Calculated properties

formula & space group & case & experiment & theory & result \\
\hline
PtGeTe & #29 & - & - & r2SCAN & mass density 10.49 g/cm3; ⟨d$_{NN}$⟩ 2.565 angstrom; a 6.290 angstrom; unit cell dimension b 6.340 angstrom; length of lattice vector c 6.277 angstrom; mean distance d$_{avg}$ of the 4 nearest atoms from the Te site 2.714 angstrom \\
BaCa$_5$ZrO$_8$ & #71 & - & - & HSE06 & mass density 3.941 g/cm3; ⟨d$_{NN}$⟩ 2.280 angstrom; a 6.769 angstrom; unit cell dimension b 7.073 angstrom; length of lattice vector c 9.803 angstrom; mean distance d$_{avg}$ of the 6 nearest atoms from the Ca site 2.443 angstrom \\
Mg$_2$Ga$_6$N & #225 & - & - & PBEsol & mass density 5.079 g/cm3; ⟨d$_{NN}$⟩ 2.371 angstrom; a 8.568 angstrom; average distance from the Ga site to its first coordination shell 2.183 angstrom \\
1T-HfSe$_2$ & #164 & - & density 7.46 g/cm³, a = 3.75, c = 6.16 Å (X-ray diffraction) & r²SCAN+D3(BJ) & mass density 7.421 g/cm3; ⟨d$_{NN}$⟩ 2.662 angstrom; a 3.745 angstrom; length of lattice vector c 6.198 angstrom; minimum distance from Hf to any other atom 2.662 angstrom \\
Hf$_3$TiC$_2$S$_2$ & #187 & - & - & r2SCAN & mass density 9.792 g/cm3; ⟨d$_{NN}$⟩ 2.345 angstrom; a 3.338 angstrom; length of lattice vector c 23.60 angstrom \\
Ta$_4$N$_3$ & #139 & - & - & r2SCAN & mass density 15.38 g/cm3; ⟨d$_{NN}$⟩ 2.169 angstrom; a 4.387 angstrom; length of lattice vector c 8.594 angstrom; average distance from the Ta site to its first coordination shell 2.199 angstrom \\
MgCdS$_2$ & #115 & - & - & HSE06 & mass density 3.469 g/cm3; ⟨d$_{NN}$⟩ 2.478 angstrom; a 4.090 angstrom; length of lattice vector c 5.746 angstrom; mean distance d$_{avg}$ of the 4 nearest atoms from the S site 2.500 angstrom \\
Pt$_{10}$AlGaAs$_2$ & #139 & - & - & r2SCAN & mass density 16.61 g/cm3; ⟨d$_{NN}$⟩ 2.600 angstrom; a 5.590 angstrom; length of lattice vector c 14.06 angstrom; average distance from the Pt site to its first coordination shell 2.770 angstrom \\
Ba$_6$SbP$_5$ & #157 & - & - & HSE06 & mass density 4.360 g/cm3; ⟨d$_{NN}$⟩ 2.835 angstrom; a 8.665 angstrom; length of lattice vector c 6.447 angstrom; mean distance d$_{avg}$ of the 6 nearest atoms from the Ba site 3.343 angstrom \\
TaFeNi$_2$ & #139 & - & - & r2SCAN & mass density 11.87 g/cm3; ⟨d$_{NN}$⟩ 2.576 angstrom; a 3.643 angstrom; length of lattice vector c 7.467 angstrom; minimum distance from Ni to any other atom 2.576 angstrom \\
La2Zr2O7 & Fd-3m & -1% biaxial strain in the (001) plane & unstrained La2Zr2O7 (pyrochlore, Fd-3m): density 6.05 g/cm³ (ceramic, theoretical X-ray density, XRD lattice constant) & HSE06 & mass density 6.138 g/cm3; ⟨d$_{NN}$⟩ 2.155 angstrom; shortest O–X distance (X in the first shell) 2.087 angstrom; longest O–X distance (X = first-shell neighbor) 2.325 angstrom; strain component in the direction normal to (001) 0.794 % \\
MnRuPt$_2$Ni$_2$ & #10 & - & - & PBEsol & mass density 14.39 g/cm3; ⟨d$_{NN}$⟩ 2.573 angstrom; a 4.450 angstrom; unit cell dimension b 2.667 angstrom; length of lattice vector c 6.454 angstrom; conventional unit-cell parameter β 91.36 deg \\
Ga$_3$Al$_2$N$_4$Sb & #8 & - & - & PBEsol & mass density 5.522 g/cm3; ⟨d$_{NN}$⟩ 2.010 angstrom; a 11.12 angstrom; unit cell dimension b 3.227 angstrom; length of lattice vector c 8.463 angstrom; conventional unit-cell parameter β 119.2 deg \\
Bi$_3$RuTi$_2$O$_9$ & #164 & - & - & r2SCAN & mass density 8.618 g/cm3; ⟨d$_{NN}$⟩ 2.054 angstrom; a 5.532 angstrom; length of lattice vector c 7.034 angstrom; mean distance d$_{avg}$ of the 6 nearest atoms from the Ti site 1.977 angstrom \\
Ta$_3$Cr$_5$ & #65 & - & - & PBEsol & mass density 12.26 g/cm3; ⟨d$_{NN}$⟩ 2.582 angstrom; a 6.026 angstrom; unit cell dimension b 8.528 angstrom; length of lattice vector c 4.233 angstrom; mean distance d$_{avg}$ of the 8 nearest atoms from the Ta site 2.608 angstrom \\
Ta$_4$VTi$_5$ & #123 & - & - & r2SCAN & mass density 9.942 g/cm3; ⟨d$_{NN}$⟩ 2.784 angstrom; a 3.202 angstrom; length of lattice vector c 16.52 angstrom; average distance from the Ti site to its first coordination shell 2.893 angstrom \\
Mn$_3$Pt & #115 & - & - & PBEsol & mass density 11.86 g/cm3; ⟨d$_{NN}$⟩ 2.572 angstrom; a 3.660 angstrom; length of lattice vector c 3.762 angstrom; mean distance d$_{avg}$ of the 12 nearest atoms from the Pt site 2.613 angstrom \\
HfPd$_8$ & #139 & - & - & r2SCAN & mass density 12.40 g/cm3; ⟨d$_{NN}$⟩ 2.776 angstrom; a 8.362 angstrom; length of lattice vector c 3.945 angstrom; mean distance d$_{avg}$ of the 12 nearest atoms from the Pd site 2.789 angstrom \\
Sc$_2$PdPt & #123 & - & - & r2SCAN & mass density 9.105 g/cm3; ⟨d$_{NN}$⟩ 2.848 angstrom; mean distance d$_{avg}$ of the 14 nearest atoms from the Pt site 3.035 angstrom \\
Ti3MoAl2 & Cmmm & - & - & r2SCAN & mass density 5.092 g/cm3; ⟨d$_{NN}$⟩ 2.699 angstrom; a 4.391 angstrom; unit cell dimension b 13.03 angstrom; length of lattice vector c 3.345 angstrom; mean distance d$_{avg}$ of the 14 nearest atoms from the Al site 2.944 angstrom \\
V6PdGa & Pm-3 & - & - & r2SCAN & mass density 7.355 g/cm3; ⟨d$_{NN}$⟩ 2.450 angstrom; a 4.774 angstrom; mean distance d$_{avg}$ of the 14 nearest atoms from the V site 2.774 angstrom \\
Au$_2$CdSnS$_4$ & #31 & - & - & r2SCAN & mass density 6.281 g/cm3; ⟨d$_{NN}$⟩ 2.379 angstrom; a 8.095 angstrom; unit cell dimension b 7.342 angstrom; length of lattice vector c 6.702 angstrom; mean distance d$_{avg}$ of the 4 nearest atoms from the Sn site 2.430 angstrom \\
MgAu$_2$Ga & #225 & - & - & r2SCAN & mass density 11.91 g/cm3; ⟨d$_{NN}$⟩ 2.806 angstrom; a 6.480 angstrom; mean distance d$_{avg}$ of the 8 nearest atoms from the Au site 2.806 angstrom \\
MgTi$_3$Ir$_4$ & #166 & - & - & r2SCAN & mass density 13.08 g/cm3; ⟨d$_{NN}$⟩ 2.641 angstrom; a 4.384 angstrom; length of lattice vector c 21.45 angstrom; mean distance d$_{avg}$ of the 14 nearest atoms from the Ir site 2.863 angstrom \\
Mg$_2$Zn$_5$S$_5$Se$_2$ & #8 & - & - & r2SCAN & mass density 3.869 g/cm3; ⟨d$_{NN}$⟩ 2.366 angstrom; a 13.00 angstrom; unit cell dimension b 3.918 angstrom; length of lattice vector c 11.76 angstrom; conventional unit-cell parameter β 96.02 deg \\
Ge2Sn7C & Imm2 & - & - & r2SCAN & mass density 5.751 g/cm3; ⟨d$_{NN}$⟩ 2.596 angstrom; a 4.257 angstrom; unit cell dimension b 4.312 angstrom; length of lattice vector c 31.09 angstrom; mean distance d$_{avg}$ of the 4 nearest atoms from the Sn site 2.729 angstrom \\
In$_4$PAs$_3$ & #38 & - & - & r2SCAN & mass density 5.342 g/cm3; ⟨d$_{NN}$⟩ 2.604 angstrom; a 4.283 angstrom; unit cell dimension b 8.568 angstrom; length of lattice vector c 12.11 angstrom; mean distance d$_{avg}$ of the 4 nearest atoms from the In site 2.623 angstrom \\
Pb$_2$Sn$_2$HgS$_5$ & #160 & - & - & PBEsol & mass density 7.075 g/cm3; ⟨d$_{NN}$⟩ 2.852 angstrom; a 4.088 angstrom; length of lattice vector c 49.27 angstrom; mean distance d$_{avg}$ of the 6 nearest atoms from the Hg site 2.785 angstrom \\
Y$_5$As & #166 & - & - & r2SCAN & mass density 4.489 g/cm3; ⟨d$_{NN}$⟩ 3.204 angstrom; a 3.810 angstrom; length of lattice vector c 45.84 angstrom; mean distance d$_{avg}$ of the 6 nearest atoms from the As site 2.798 angstrom \\
Ac$_2$HfN$_2$Te$_2$ & #139 & - & - & HSE06 & mass density 9.123 g/cm3; ⟨d$_{NN}$⟩ 2.615 angstrom; a 4.384 angstrom; length of lattice vector c 17.35 angstrom; average distance from the Te site to its first coordination shell 3.039 angstrom \\
HfPtGe & #62 & - & a = 6.603, b = 3.95, c = 7.617 Å (quoted from experiment, on the paper's own axes) & r2SCAN & mass density 14.71 g/cm3; ⟨d$_{NN}$⟩ 2.590 angstrom; a 6.631 angstrom; unit cell dimension b 3.964 angstrom; length of lattice vector c 7.665 angstrom; mean distance d$_{avg}$ of the 13 nearest atoms from the Hf site 3.023 angstrom \\
PO$_2$ & #14 & - & PO2 (phase not stated): density 2.53 g/cm³ & r²SCAN+D3(BJ) & mass density 2.829 g/cm3; ⟨d$_{NN}$⟩ 1.492 angstrom; a 6.029 angstrom; unit cell dimension b 5.573 angstrom; length of lattice vector c 4.701 angstrom; conventional unit-cell parameter β 110.6 deg \\